Calculated properties

At the r²SCANh level, Hg2CdTe2Se (#44) shows a calculated minimum direct band gap of 0.39 eV, a crystallographic density Dx of 7.12 g/cm3 and a formation energy with respect to competing phases of 35 meV/atom. According to DFT-HSE06, Al5As3S3 (#8) has a calculated minimum direct band gap of 2.54 eV. According to DFT-HSE06, GaAlN2 (Pna21) has a calculated minimum direct band gap of 4.40 eV. According to DFT-HSE06, tetragonal calcium tungstate has a calculated minimum direct band gap of 5.66 eV. According to DFT-HSE06, Mg4GeN4 (#2) has a calculated minimum direct band gap of 2.68 eV. According to DFT-HSE06, Zn2In2O5 (#8) has a calculated minimum direct band gap of 2.44 eV. According to DFT-HSE06, Ga2AlN3 (#44) has a calculated minimum direct band gap of 3.77 eV, a calculated SOC-corrected band gap of 3.77 eV, a crystallographic density Dx of 5.23 g/cm3 and a formation energy with respect to competing phases of 15 meV/atom. Experiment gives Ga2AlN3 (alloy, P63mc) a band gap of 4.09 eV (film, photoluminescence peak). At the r²SCANh level, CuGa3As2Se2 (P-4m2) shows a calculated minimum direct band gap of 0.93 eV, a calculated SOC-corrected band gap of 0.87 eV, a crystallographic density Dx of 5.43 g/cm3 and a formation energy with respect to competing phases of 10 meV/atom. At the HSE06+D3 level, palladium selenate (#15) shows a calculated minimum direct band gap of 3.55 eV, a crystallographic density Dx of 4.88 g/cm3 and a formation energy with respect to competing phases of 18 meV/atom. According to DFT-HSE06, SrFe2OS2 (#59) has a calculated minimum direct band gap of 2.52 eV. At the DFT-HSE06 level, InGa3Se4 (#186) shows a calculated minimum direct band gap of 1.68 eV. At the DFT-HSE06 level, Cs2SnF6 (P-3m1) shows a calculated minimum direct band gap of 8.01 eV, a crystallographic density Dx of 4.55 g/cm3 and a formation energy with respect to competing phases of -57 meV/atom. At the DFT-HSE06 level, MgAs2 (#98) shows a calculated minimum direct band gap of 1.49 eV. According to DFT-HSE06, tellurium tetrafluoride (#19) has a calculated minimum direct band gap of 5.91 eV. At the DFT-r2SCAN level, CdGa4Sb4S (#82) shows a calculated minimum direct band gap of 0.34 eV. At the DFT-HSE06 level, Mg3Se2S (#9) shows a calculated minimum direct band gap of 3.85 eV. According to DFT-HSE06, TlGe3SbTe5 (#160) has a calculated minimum direct band gap of 0.74 eV. At the HSE06+D3 level, BiSbTe3 (#160) shows a calculated minimum direct band gap of 0.42 eV, a crystallographic density Dx of 7.55 g/cm3 and a formation energy with respect to competing phases of 2 meV/atom. According to DFT-HSE06, SrZnH4 (#88) has a calculated minimum direct band gap of 4.19 eV. At the DFT-HSE06 level, LaNiI (P-3m1) shows a calculated minimum direct band gap of 0.42 eV. According to DFT-HSE06, In7Te10 (R32) has a calculated minimum direct band gap of 1.73 eV and a calculated SOC-corrected band gap of 1.56 eV. According to HSE06+D3, magnesium thioaluminate (#166) has a calculated minimum direct band gap of 3.36 eV, a crystallographic density Dx of 2.48 g/cm3 and a formation energy with respect to competing phases of 60 meV/atom. Experiment gives MgAl2S4 (Pnma) an optical gap of 4.33 eV (at 13 K, by optical absorption, on a single crystal). According to DFT-HSE06, Ag2In2Te3Se (#5) has a calculated minimum direct band gap of 0.95 eV. According to DFT-HSE06, CdGa4Sb4Se (#160) has a calculated minimum direct band gap of 0.69 eV, a crystallographic density Dx of 5.48 g/cm3 and a formation energy with respect to competing phases of 7 meV/atom. At the DFT-HSE06 level, Y2Mn2O7 (Fd-3m) shows a calculated minimum direct band gap of 2.71 eV. According to DFT-PBEsol, lanthanum zinc titanate (#14) has a calculated minimum direct band gap of 2.97 eV. In experiments on La2ZnTiO6 (P21/c), the band gap is 3.9 eV (powder, diffuse reflectance). At the DFT-HSE06 level, orthorhombic distrontium silicide shows a calculated minimum direct band gap of 0.82 eV. According to DFT-HSE06, BaCuTeF (#129) has a calculated minimum direct band gap of 2.01 eV, a crystallographic density Dx of 6.20 g/cm3 and a formation energy with respect to competing phases of -24 meV/atom. Experimentally, it has a band gap of 2.3 eV (298 K, bulk sample). According to DFT-HSE06, holmium oxide (#12) (remark: 4f levels left out) has a calculated minimum direct band gap of 5.86 eV. Experimentally, Ho2O3 (Ia-3) has a band gap of 5.3 eV. According to DFT-HSE06, Mg2ZnN2 (#139) has a calculated minimum direct band gap of 3.24 eV, a crystallographic density Dx of 2.95 g/cm3 and a formation energy with respect to competing phases of -16 meV/atom. At the DFT-HSE06 level, AgZnGaS3 (#122) shows a calculated minimum direct band gap of 2.34 eV, a calculated SOC-corrected band gap of 2.33 eV, a crystallographic density Dx of 4.45 g/cm3 and a formation energy with respect to competing phases of 16 meV/atom. According to DFT-r2SCAN, 3R-copper aluminum oxide has a calculated minimum direct band gap of 2.82 eV.